Simulation summary

Within r2SCANh, ordered PbSnTeS0.5Se0.5 (space group Cm, #8) is found to have a calculated band gap of 0.85 eV.
Within LC-ωPBE, CuAgCdGeS3Se (space group P1, #1) is found to have a calculated band gap of 6.34 eV.
Within PBEsol, NbAlW10 (space group P-1, #2) is found to have a calculated band gap of 0.00 eV.
VSbO5 (space group P4/nmm, #129) was studied in HSE06+D3 (remark: doubtful: two programs disagree under rVV10), where its calculated band gap equals 3.32 eV.
Within HSE12, AgCuZnTiSe4 (space group I-4, #82) is found to have a calculated band gap of 1.98 eV.
spinel Ni2GeO4 (under an applied pressure of 12 GPa) was studied in HSE06, where its calculated band gap equals 4.02 eV.
Experiment gives SrNi2As2 (I4/mmm) a band gap of 0 eV (a metal, no gap). Within PBEsol+SOC, SrNi2As2 (space group I4/mmm, #139) is found to have a calculated band gap of 0.00 eV.
ordered SrZr0.5Ti0.5O3 (space group C2/m, #12) was studied in r2SCAN+D3(BJ)-ATM, where its calculated band gap equals 3.10 eV.
Experimentally, HgTe (F-43m) has a band gap of 0 eV (a semimetal, at an unstated temperature). Within HSE06, HgTe (space group P63/mmc, #194) is found to have a calculated band gap of 0.00 eV.
ordered Ga0.4Al0.6P0.2Sb0.8 (space group R3m, #160) was studied in r2SCAN+D3(BJ)+SOC, where its calculated band gap equals 0.23 eV.
Hf2SnSb3 (space group P-4m2) (+1.5% biaxial strain in the (100) plane) was studied in WC, where its calculated band gap equals 0.00 eV.
LaHTeSe (space group Pm, #6) was studied in LDA, where its calculated band gap equals 1.57 eV.